First-principles data

* BaV2O8Se (space group #62): B3LYP calculated band gap E_g 3.56 eV [expt.: band gap = 2.13 eV (powder, UV-vis diffuse reflectance)]
* BaFe2Se3 (barium iron selenide) (space group #62): r²SCAN formation energy from the elements -1.10 eV atom⁻¹
* La2O6S (space group #15): PBE+D3 a-axis length 14.376 Å, b lattice parameter 4.288 Å, cell length c 8.388 Å, angle between the a and c axes 107.10 degrees [expt.: a = 14.362, b = 4.288, c = 8.391 Å (single crystal, single-crystal diffraction, on the paper's own axes)]
* spinel Cr2CdSe4: GGA-PBE a-axis length 10.858 Å [expt.: a = 10.755 Å (spinel)]
* NbS2Cl2 (space group #12): optB88-vdW formation energy from the elements -1.21 eV atom⁻¹
* AlN (aluminum nitride): r2SCANh calculated minimum direct band gap 5.67 eV [expt.: band gap = 6.02 eV]
* C15 Fe2Lu: optB88-vdW spin contribution to the Lu magnetic moment 0.23 μ_B, spin contribution to the Fe magnetic moment 1.72 μ_B [expt.: ordered moment = 1.69 μB (polycrystal, for Fe, 4.2 K, 57Fe spin-echo NMR)]
* CsYCdSe3 (cesium yttrium cadmium selenide) (space group #63): r²SCAN calculated band gap E_g 2.68 eV [expt.: optical gap = 2.54 eV (for light along the 11.1 Å axis, at an unstated temperature, by optical absorption, on a single crystal)]
* KB6 (potassium boride) (space group #221): B3LYP average volume per atom 10.7 Å^3/atom
* chrysoberyl (Al2BeO4): B3LYP static ε_r 9.3 [expt.: static permittivity = 8.93 (chrysoberyl)]
* B1 LiCl: revPBE static ε_r 20.8 [expt.: static permittivity = 11.86 (293 K)]
* yellow-phase SnCsI3: vdW-DF-cx average volume per atom 42.8 Å^3/atom [expt.: volume = 43.59 Å³/atom (300 K, diffraction)]
* NaAsS2 (space group #14): PBE+D3 average volume per atom 22.0 Å^3/atom [expt.: volume = 23.13 Å³/atom (diffraction)]
* NaCl-type YS: r2SCAN+D4 aggregate shear modulus 49.5 GPa, E_iso 128 GPa, Poisson's ratio of a randomly oriented polycrystal 0.292, elastic modulus C11 251 GPa, elastic modulus C12 28.3 GPa, elastic modulus C13 28.3 GPa [expt.: shear modulus = 48.88 GPa (single crystal, isotropic average of ultrasonic single-crystal elastic constants), Young's modulus = 125.5 GPa (single crystal, isotropic average of ultrasonic single-crystal elastic constants), Poisson's ratio = 0.284 (NaCl type, polycrystal), C11 = 250 GPa, C12 = 20 GPa]
* Heusler Rh2MnSn (space group Fm-3m): OFR2 spin contribution to the Rh magnetic moment 0.00 μ_B, spin contribution to the Mn magnetic moment 3.79 μ_B
* β-Mg2Si: PBE+D3 highest zone-center phonon frequency with LO-TO splitting 354 cm^-1, LO(Γ) frequency 354 cm^-1 [expt.: zone-centre LO phonon = 350 cm⁻¹ (300 K, free-carrier Drude term subtracted, dispersive Fourier reflection spectroscopy)]
* FeGeO6H6 (space group #1): GGA-PBE average volume per atom 7.8 Å^3/atom
* PbHfO3 (lead hafnium oxide) (space group #55): r2SCAN+D3 average volume per atom 14.0 Å^3/atom [expt.: volume = 13.97 Å³/atom (diffraction)]
* L12 CrPt3 (space group Pm-3m): r²SCAN formation energy from the elements -0.34 eV atom⁻¹
* rock-salt AgF (space group #225): revPBE (remark: the same as its TO mode, since it is a metal in this method) LO(Γ) frequency 133 cm^-1 [expt.: zone-centre LO phonon = 9.6 THz (NaCl structure)]
* NH6AsO4 (space group #122): GGA-PBE a-axis length 7.555 Å, cell length c 8.425 Å [expt.: a = 7.698, c = 7.719 Å]
* MgCu2-type Al2Gd: rVV10 average volume per atom 20.6 Å^3/atom
* zircon-type YAsO4 (space group #141), on the r2SCAN structure: CAM-B3LYP calculated band gap E_g 9.37 eV
* Fe-Al compound FeAl (space group #221): rev-vdW-DF2 bulk elastic modulus 183 GPa [expt.: bulk modulus = 138 GPa (298 K, isothermal)]
* fluorite CaF2: r2SCAN0 calculated minimum direct band gap 10.95 eV [expt.: smallest direct gap = 12.1 eV (far-UV reflectance)]
* FeErO3 orthoferrite: PBE+U ε_∞ 6.24
* CeAl2 (space group Fd-3m): r²SCAN formation energy from the elements -0.51 eV atom⁻¹ [expt.: formation enthalpy = -39 kcal/mol (298 K)]
* roquesite (InCuS2): r2SCAN0 highest zone-center phonon frequency with LO-TO splitting 362 cm^-1
* cubic BaF2: optB86b-vdW average volume per atom 19.7 Å^3/atom [expt.: volume = 19.86 Å³/atom (diffraction)]
* Pb2VO2(SeO3)2Cl (space group P21): HSEsol formation energy from the elements -1.39 eV atom⁻¹
* cubic FeGe: rVV10 formation energy from the elements 0.00 eV atom⁻¹
* Cs2NaBiCl6 (space group Fm-3m): r2SCANh a-axis length 10.875 Å [expt.: a = 10.843 Å (298 K, diffraction)]